Computed values

Q: What does PBE give for orthorhombic ZrTiSi₂ (Pmm2, No. 25) (external pressure of 10 GPa)?
A: The volume is 15.2 Å³ per atom.

Task: estimate the PBE result for CsCl-type cobalt monosilicide (Pm3̄m, No. 221) (biaxially strained by +2.4% in the (111) plane).
Answer: volume 11.1 Å³ per atom

Q: What does PBE give for monoclinic GeSi₃O₈ (C2, No. 5) (remark: doubtful: it includes the strain energy of another functional's geometry)?
A: The formation energy is -2.40 eV per atom.

Task: estimate the PBEsol result for B2AsSb (P3m1).
Answer: elastic constant C33 317.1 GPa, elastic constant C44 83.65 GPa, Poisson's ratio (Hill average) 0.167, Vickers hardness (empirical estimate) 15.47 GPa, longitudinal speed of sound in a polycrystal 6.672 km/s and transverse speed of sound in a polycrystal 4.220 km/s

In the lab, GeFe2O4 (Fd-3m) at ambient pressure shows a volume of 10.63 Å³/atom (diffraction).
Task: estimate the MACE-MPA-0 (machine-learned potential) result for spinel GeFe₂O₄ (external pressure of 6 GPa).
Answer: volume 10.9 Å³ per atom

Task: estimate the r²SCAN result for K2CuSb (Cmcm).
Answer: mean electron effective mass 0.43 electron masses

As measured, GaAs (zincblende, F-43m) has a band gap of 1.42 eV (298 K).
Q: What does HSE06+D3(BJ) give for wurtzite gallium arsenide?
A: The calculated smallest direct gap is 1.012 eV.

Q: What does PBE give for Sc2InGaO6 (P-3m1) (-1.5% uniaxial strain along [11-20])?
A: The mean electron effective mass is 0.29 electron masses.

Task: estimate the MACE-MPA-0 (machine-learned potential) result for orthorhombic LiNi₃Cu₃Ga (Amm2, No. 38).
Answer: lowest optical phonon at the zone centre (negative if imaginary) 100.1 cm⁻¹

Task: estimate the revPBE result for orthorhombic SnGe (Imm2, No. 44) (under uniaxial strain of +3.6% in the [010] direction, other dimensions fixed).
Answer: calculated band gap 0.00 eV

Task: estimate the PBE result for Cd3Hg2Te5 (R3m).
Answer: bulk modulus 35 GPa

As measured, unstrained GaSe (hexagonal) has a density of 5.03 g/cm³ (300 K). As measured, unstrained GaSe (γ, R3m) has a = 3.755, c = 23.92 Å.
Q: What does PBE+D3(BJ) give for 3R-gallium selenide (biaxially strained by +1% in the (0001) plane)?
A: The lattice constant a is 3.818 Å, the lattice constant c is 23.64 Å, the density is 4.966 g/cm³, the mean distance to the nearest neighbour is 2.473 Å, the shortest distance from Ga to its first shell of neighbours is 2.452 Å and the longest distance from Ga to its first shell of neighbours is 2.494 Å.

In experiments on unstrained SiC (cubic, F-43m), the smallest direct gap is 6.0 eV (300 K).
Task: estimate the PBE0 result for 3C-silicon carbide (F4̄3m, No. 216) (+1.5% (001) biaxial strain, out-of-plane dimension fixed).
Answer: calculated smallest direct gap 6.381 eV

Q: What does MACE-MPA-0 (machine-learned potential) give for monoclinic Ta₃Si₄C₅Ge₂ (Cm, No. 8)?
A: The formation energy is 0.09 eV per atom.

Task: estimate the MACE-MPA-0+D3(BJ) (machine-learned potential) result for trigonal MgCd₃Zn₂O₆ (P3m1, No. 156).
Answer: volume 14.2 Å³ per atom

Task: estimate the PBE result for orthorhombic Ca₂ScTaO₆ (Pmm2, No. 25).
Answer: density 4.930 g/cm³, mean distance to the nearest neighbour 2.030 Å, lattice constant a 3.994 Å, lattice constant b 8.060 Å, lattice constant c 4.207 Å and mean distance from the Ca site to its 6 nearest neighbours 2.544 Å

Q: What does PBE+U give for monoclinic CoRhF₅ (C2/c, No. 15)?
A: The net magnetic moment is 0.43 μB per atom.

Task: estimate the PBEsol result for a sheet of ReMoO6 (remark: doubtful).
Answer: work function 5.95 eV

Q: What does PBE give for trigonal TaWSSe₃ (P3m1, No. 156)?
A: The density of states within about 0.2 eV of the Fermi level is 0.436 states/eV per atom.

Q: What does PBE give for rhombohedral ScInO₃ (R32, No. 155) (biaxially strained by +2% in the (0001) plane)?
A: The volume is 12.9 Å³ per atom.

Task: estimate the GFN1-xTB (tight binding) result for monoclinic Al₄PAs₃ (Pm, No. 6) (remark: without LO-TO splitting).
Answer: highest zone-center phonon frequency 398 cm⁻¹

Task: estimate the r²SCAN result for Y2GeSiO7 (C2/m) (-3% uniaxial strain along [100]).
Answer: mean electron effective mass 0.50 electron masses

In the lab, K2PtC2 (P-3m1) shows a = 5.123 Å (298 K, neutron powder diffraction).
Q: What does r²SCAN give for K2PtC2 (P-3m1)?
A: The density is 4.161 g/cm³, the mean distance to the nearest neighbour is 2.103 Å, the lattice constant a is 5.134 Å, the lattice constant c is 5.198 Å and the mean distance from the K site to its 15 nearest neighbours is 3.533 Å.

Q: What does PBE give for trigonal Zr₂InS₃ (P3̄m1, No. 164)?
A: The volume is 22.1 Å³ per atom.

Q: What does PBEsol give for tetragonal Fe₃Co₂Pt (P4/mmm, No. 123)?
A: The volume is 11.8 Å³ per atom.

Q: What does PBE+D3(BJ) give for trigonal HfVPtTe₆ (P3m1, No. 156) (biaxially strained by -0.75% in the (0001) plane)?
A: The strain normal to the (0001) plane is 0.617 %.

Experiment gives unstrained CsCl (Pm-3m) a band gap of 8.3 eV.
Q: What does GW (G₀W₀@PBE) give for rock-salt cesium chloride (-1% uniaxial strain parallel to [110])?
A: The calculated band gap is 7.55 eV.

Q: What does PBEsol give for tetragonal Zr₂FeBiTe₂ (P4̄m2, No. 115)?
A: The formation energy is -0.47 eV per atom.

Q: What does PBEsol give for InGaAl3P5 (Imm2)?
A: The longest distance from In to its first shell of neighbours is 2.513 Å.

Task: estimate the RPBE+D3 result for a free-standing 2D crystal of GeSSe (-1.6% in-plane biaxial strain).
Answer: energy relative to the unstrained cell 6.387 meV/atom and mean in-plane stress, positive in tension -1.764 N/m

Task: estimate the PBE+D3(BJ) result for hexagonal MoWP₂I₂ (P6̄m2, No. 187) (external pressure of 4 GPa).
Answer: change in volume -4.789 %

Task: estimate the LDA result for a free-standing 2D crystal of AsSbSTe₂ (+0.8% in-plane biaxial strain).
Answer: mean distance to the nearest neighbour 2.775 Å, height between the outermost atoms 6.790 Å, shortest distance from Sb to its first shell of neighbours 2.662 Å and longest distance from Sb to its first shell of neighbours 2.662 Å